Computed values

At the DFT (PBEsol) level, monoclinic LiCrS2 (C2/m) (-0.5% uniaxial strain along [001]) shows a volume of 14.9 Å³ per atom. In the lab, unstrained LiCrS2 (P-3m1) shows a volume of 15.57 Å³/atom (diffraction).

At the PET-OMat-S (machine-learned potential) level, RuWO5 (I4mm) (at 1.5 GPa) shows a volume of 17.3 Å³ per atom.

According to DFT-LDA, trigonal Ga3AlP4 (P3m1) (-2% uniaxial strain along [0001]) has a volume of 19.8 Å³ per atom.

According to SevenNet-l3i5 (machine-learned potential), rhombohedral PbZnSe2 (R-3m) has a volume of 24.2 Å³ per atom.

At the DFT (PBEsol) level, orthorhombic Mg4CdO5 (Immm) (at 2 GPa) shows a volume of 10.1 Å³ per atom.

At the DFT (PBEsol) level, tetragonal TaWMo2Si8 (I-4m2) shows a volume of 13.6 Å³ per atom.

At the PET-MAD-S 1.6+D3(BJ) (machine-learned potential) level, trigonal ZrSnS3Se (P3m1) shows a volume of 23.8 Å³ per atom.

According to DFT (PBE), monoclinic CaGe2SiS5 (Cm) has a volume of 21.7 Å³ per atom.